{"compound": "lanthanum yttrium gallium oxide LaYGa2O6", "space_group": "R32, No. 155", "method": "DFT (LDA)", "average volume per atom [A^3/atom]": 11}
{"compound": "Al4Ga2InO12Sc", "space_group": "P1, No. 1", "method": "MACE-MPA-0 (machine-learned potential)", "average volume per atom [A^3/atom]": 11}
{"compound": "aluminum indium gallium arsenide Al2InGa5As8", "space_group": "Cm, No. 8", "method": "DFT (LDA)", "average volume per atom [A^3/atom]": 23}
{"compound": "indium antimonide", "space_group": "Imm2, No. 44", "method": "SevenNet-0 (machine-learned potential)", "average volume per atom [A^3/atom]": 28, "lab value": "InSb (F-43m): volume = 33.85 Å³/atom (diffraction)"}
{"compound": "tungsten niobium oxide WNbO4", "space_group": "P-421m, No. 113", "method": "AM05", "average volume per atom [A^3/atom]": 12}
{"compound": "scandium aluminum nitride ScAlN2", "space_group": "P-4m2, No. 115", "method": "DFT (r2SCAN)", "average volume per atom [A^3/atom]": 12}
{"compound": "AsP", "space_group": "P21, No. 4", "method": "PET-MAD-S 1.6+D3(BJ) (machine-learned potential)", "remark": "doubtful: it relaxed to a cell whose proportions differ from the given one's by over 8%", "average volume per atom [A^3/atom]": 22}
{"compound": "MgSSeZn", "space_group": "P3m1, No. 156", "method": "PET-OMAD-S (machine-learned potential)", "average volume per atom [A^3/atom]": 22}